InAlAsSb [P3m1]
functional: r²SCAN
lattice constant a: 4.327 Å
lattice constant c: 21.38 Å

SiSn [No. 156]
functional: GGA-PBEsol
lattice constant a: 4.193 Å
lattice constant c: 14.02 Å

AlIn2N4Y [No. 6], Zn replacing Y, 1 in 4
functional: GGA-PBEsol
lattice constant a: 5.450 Å
lattice constant b: 3.414 Å
lattice constant c: 6.099 Å
mean distance from the doped site to its 4 nearest neighbours: 2.087 Å
change in volume per atom: -2.307 %

CoFe2Ni [No. 123], Ga replacing Co, 12.5% Ga
functional: GGA-PBEsol
lattice constant a: 3.522 Å
lattice constant c: 3.486 Å
mean distance from the doped site to its 12 nearest neighbours: 2.514 Å
change in volume per atom: 0.236 %

CN2Nb2W [No. 156]
functional: GGA-PBE
lattice constant a: 2.949 Å
lattice constant c: 8.637 Å

As4Ga3In2Sb [No. 160]
functional: r²SCAN
lattice constant a: 4.202 Å
lattice constant c: 51.53 Å
density: 5.438 g/cm³
mean distance to the nearest neighbour: 2.507 Å
shortest distance between two atoms: 2.443 Å

Al3Rh [No. 187]
functional: GGA-PBEsol
lattice constant a: 2.903 Å
lattice constant c: 8.298 Å
density: 5.040 g/cm³
mean distance to the nearest neighbour: 2.595 Å
shortest distance between two atoms: 2.520 Å

LiSnSr [No. 194]
functional: GGA-PBEsol
lattice constant a: 5.063 Å
lattice constant c: 14.81 Å

MoN2W [No. 44]
functional: GGA-PBE
lattice constant a: 2.871 Å
lattice constant b: 5.750 Å
lattice constant c: 4.973 Å

HfO6Sr2Zr [No. 87], F replacing O (2-fold site), 1 in 18
functional: GGA-PBE
lattice constant a: 5.808 Å
lattice constant c: 8.431 Å
mean distance from the doped site to its 2 nearest neighbours: 2.245 Å
change in volume per atom: 0.982 %

K4P2Zn [No. 166]
functional: GGA-PBE
lattice constant a: 5.674 Å
lattice constant c: 26.30 Å
density: 1.927 g/cm³
mean distance to the nearest neighbour: 2.850 Å
shortest distance between two atoms: 2.222 Å
experiment: a = 5.664 Å (single crystal, single-crystal X-ray diffraction)

TaMoS4 [P-6m2], Nb substituting for Mo, 1 in 4
functional: PBE+D3(BJ)
lattice constant a: 3.251 Å
lattice constant c: 11.96 Å
mean distance from the doped site to its 6 nearest neighbours: 2.450 Å
change in volume per atom: 1.161 %

Cd3Hg3S3SeTe2 [No. 157], Au replacing Hg, 1 in 9
functional: GGA-PBE
lattice constant a: 7.557 Å
lattice constant c: 7.253 Å
mean distance from the doped site to its 4 nearest neighbours: 2.633 Å
change in volume per atom: -1.042 %

hP12-WB2 [P63/mmc], O substituting for B (site 3 of 3), 4.17% O
functional: r²SCAN
lattice constant a: 3.012 Å
lattice constant c: 14.14 Å
mean distance from the doped site to its 3 nearest neighbours: 1.694 Å
change in volume per atom: 1.574 %

Janus PtSSe [No. 156]
functional: PBE+D3(BJ)
lattice constant a: 3.679 Å
lattice constant c: 4.705 Å
density: 9.215 g/cm³
mean distance to the nearest neighbour: 2.452 Å
mean spacing of the layers: 4.705 Å

Ag3Al4 [No. 139], Au replacing Ag (next to 12 Ag), 6.67% Au
functional: r²SCAN
lattice constant a: 2.856 Å
lattice constant c: 28.21 Å
mean distance from the doped site to its 12 nearest neighbours: 2.918 Å
change in volume per atom: 0.078 %

Co2FePd2 [No. 12]
functional: GGA-PBEsol
lattice constant a: 8.943 Å
lattice constant b: 2.664 Å
lattice constant c: 6.415 Å
density: 10.32 g/cm³
mean distance to the nearest neighbour: 2.480 Å
β of the conventional cell: 125.5 °

GeSiW [No. 6]
functional: GGA-PBE
lattice constant a: 4.657 Å
lattice constant b: 4.652 Å
lattice constant c: 8.063 Å

AsIn2P [No. 166], Si replacing As, 14.3% Si
functional: r²SCAN
lattice constant a: 3.918 Å
lattice constant c: 19.71 Å
mean distance from the doped site to its 6 nearest neighbours: 2.845 Å
change in volume per atom: -0.182 %

wurtzite zinc(II) oxide [No. 186]
functional: GGA-PBE
lattice constant a: 3.279 Å
lattice constant c: 5.294 Å
experiment: a = 3.25, c = 5.21 Å (wurtzite, 300 K)

GaInSe2 [No. 160], Pb replacing Ga, under +2% of biaxial strain in the (0001) plane (on the ordered crystal's own axes), 25% Pb
functional: PBE+D3(BJ)
lattice constant a: 3.971 Å
lattice constant c: 24.48 Å
mean distance from the doped site to its 4 nearest neighbours: 2.844 Å
change in volume per atom: 2.048 %

thortveitite-type indium germanate
functional: GGA-PBEsol
lattice constant a: 6.654 Å
lattice constant b: 8.868 Å
lattice constant c: 4.960 Å
density: 5.649 g/cm³
mean distance to the nearest neighbour: 1.823 Å
β of the conventional cell: 102.1 °
experiment: a = 6.647, b = 8.773, c = 4.918 Å (300 K, X-ray diffraction, on the paper's own axes)

HfO8Si2Zr [No. 119], Ti replacing Si (site 1 of 2), 1 in 6
functional: GGA-PBEsol
lattice constant a: 6.619 Å
lattice constant c: 6.039 Å
mean distance from the doped site to its 4 nearest neighbours: 1.775 Å
change in volume per atom: 2.031 %

O8SiTiZr2 [No. 119], La replacing Zr (site 1 of 2), 1 in 6
functional: GGA-PBE
lattice constant a: 6.868 Å
lattice constant c: 6.277 Å
mean distance from the doped site to its 8 nearest neighbours: 2.416 Å
change in volume per atom: 3.810 %

Cu3Se2 [P-421m]
functional: GGA-PBEsol
lattice constant a: 6.238 Å
lattice constant c: 4.333 Å
experiment: a = 6.402, c = 4.276 Å (umangite, tetragonal)

orthorhombic molybdenum digermanide
functional: GGA-PBEsol
lattice constant a: 6.322 Å
lattice constant b: 3.435 Å
lattice constant c: 8.550 Å
density: 8.630 g/cm³
mean distance to the nearest neighbour: 2.577 Å
shortest distance between two atoms: 2.533 Å
experiment: a = 6.343, b = 3.451, c = 8.582 Å (diffraction, on the paper's own axes); MoGe2 (β, MoSi2 type, I4/mmm): density 8.91 g/cm³ (X-ray)

Ge3N8Si3 [No. 166]
functional: GGA-PBE
lattice constant a: 5.704 Å
lattice constant c: 13.96 Å

MgMnS3 [No. 148], vanadium replacing Mn, 1 in 6
functional: GGA-PBEsol
lattice constant a: 6.066 Å
lattice constant c: 16.60 Å
mean distance from the doped site to its 6 nearest neighbours: 2.341 Å
change in volume per atom: 0.432 %

NbSn2 [Fddd]
functional: GGA-PBEsol
lattice constant a: 5.626 Å
lattice constant b: 9.812 Å
lattice constant c: 19.06 Å
experiment: a = 5.626, b = 9.874, c = 19.116 Å (diffraction, on the paper's own axes)

CN3Zr4 [No. 12]
functional: GGA-PBEsol
lattice constant a: 12.24 Å
lattice constant b: 3.189 Å
lattice constant c: 5.519 Å
density: 7.231 g/cm³
mean distance to the nearest neighbour: 2.275 Å
β of the conventional cell: 116.7 °

S5Se3W4 [No. 156], Mo replacing W (site 2 of 4), 1 in 12
functional: PBE+D3(BJ)
lattice constant a: 3.198 Å
lattice constant c: 24.73 Å
mean distance from the doped site to its 6 nearest neighbours: 2.465 Å
change in volume per atom: -0.054 %

MoSe2Te2W [No. 187], vanadium replacing W, 1 in 4
functional: rev-vdW-DF2
lattice constant a: 3.411 Å
lattice constant c: 13.49 Å
mean distance from the doped site to its 6 nearest neighbours: 2.524 Å
change in volume per atom: -0.990 %